Calculated properties

SbSBr in Pnma | PBE+D3(BJ) | lowest zone-center optical phonon frequency (negative if imaginary): 30.82 1/cm | mean clamped-ion dielectric constant: 8.800 | directionally averaged long-wavelength refractive index: 2.966
InGa4As2Sb3 in R3m, (0001) plane strained biaxially by +1% | PET-OMat-S (machine-learned potential) | total energy per atom referenced to zero strain: 1.895 meV per atom | mean in-plane normal stress in the tension-positive convention: 1.042 GPa
Ba2CoNiSe4 in P4mm | DFT (PBEsol) | atomic volume: 23.4 Å³/atom
Zr3Ga2 in P4/mbm, (001) plane strained biaxially by +1.5% | PET-OMAD-S (machine-learned potential) | atomic volume: 19.6 Å³/atom; vs experiment: unstrained Zr3Ga2 (P4/mbm): volume = 19.94 Å³/atom (diffraction)
Lu2TaNbO8 in P2 | hybrid DFT (HSE06) | calculated smallest direct gap: 5.303 eV
MnZnSSe in Cm | DFT (PBE) | heat of formation: -0.64 eV atom⁻¹
SiSn in Fmmm, (010) plane strained biaxially by -3.6% | hybrid DFT (HSE06) | calculated electronic band gap: 0.00 eV
Li3N in P6/mmm | PBE+D3(BJ) | calculated smallest direct gap: 1.302 eV